DFT results

Formula & Space group & Case & measured & Functional & Remark & Ionization potential [eV] \\
\hline
Zn$_{2}$SSe & P3m1, trigonal & (11-20) surface plane, 7.8 Å thin film & - & r²SCAN+D3(BJ) & - & 6.27 \\
BGaAlP$_{3}$ & Imm2, orthorhombic & (010) surface plane, 7.2 Å thin film & - & DFT (PBEsol) & - & 5.01 \\
SnSi$_{2}$Ge$_{3}$ & I-4m2, tetragonal & (100) surface plane, 8.2 Å thick hydrogen-passivated film & - & HSE06@PBE & - & 4.73 \\
potassium hexachloropalladate(IV) (K$_{2}$PdCl$_{6}$) & Fm-3m, cubic & (111) surface plane, 17.2 Å thin film & - & DFT (PBE) & - & 6.85 \\
Ga2AlAs3 & Imm2 & (010) surface, 12.2 Å film & - & DFT (PBE) & - & 5.08 \\
AlIn$_{2}$As$_{2}$Sb & P3m1, trigonal & (11-20) surface plane, 8.7 Å thin film & - & PBE+D3(BJ) & - & 4.91 \\
InYB$_{2}$N$_{4}$ & Cm, monoclinic & (010) surface plane, 7.2 Å thin film & - & DFT (PBE) & - & 4.28 \\
YInScAlN4 & Cm & (010) surface, 3.5 Å film & - & DFT (PBE) & - & 4.05 \\
copper(I) oxide (Cu$_{2}$O) & Pn-3m, cubic & (111) surface plane, 9.8 Å thin film & ionisation energy = 5.62 eV (cuprite, simple cubic, (111) face, 300 K, photoemission with 6 eV laser light) & DFT (PBE) & - & 4.81 \\
Al$_{3}$GaN$_{4}$ & Cm, monoclinic & (010) surface plane, 7.9 Å thin film & - & HSE06@PBE & - & 6.57 \\
BeSnP2 & I-42d & (110) surface, 3.8 Å film & - & r²SCAN+D3(BJ) & - & 5.65 \\
calcium cyanamide (CaCN$_{2}$) & R-3m, rhombohedral & (11-20) surface plane, 7.4 Å thin film & - & DFT (PBEsol) & - & 4.59 \\
4H-silicon carbide & - & (10-10) surface plane, 8.0 Å thick hydrogen-passivated film & - & HSE06@PBE & - & 5.63 \\
InAs & - & (110) film, about 9 Å thick & - & revTPSS & - & 4.93 \\
Bi$_{3}$SbSeSTe$_{4}$ & - & sheet & - & revPBE & doubtful & 5.13 \\
HZO (HfZrO$_{4}$) & Pc, monoclinic & (010) surface plane, 10.1 Å thin film & - & DFT (PBEsol) & - & 7.10 \\